We ran DFT (PBEsol) on monoclinic ZrSi6C3Ge4 (space group #8) and found that its cell volume per atom is 15.1 Å³/atom.

Measurements on NiGe (Pnma) find a volume of 13.40 Å³/atom (diffraction). When hexagonal nickel germanide (space group #194) is calculated with MS2, the cell volume per atom is 13.5 Å³/atom.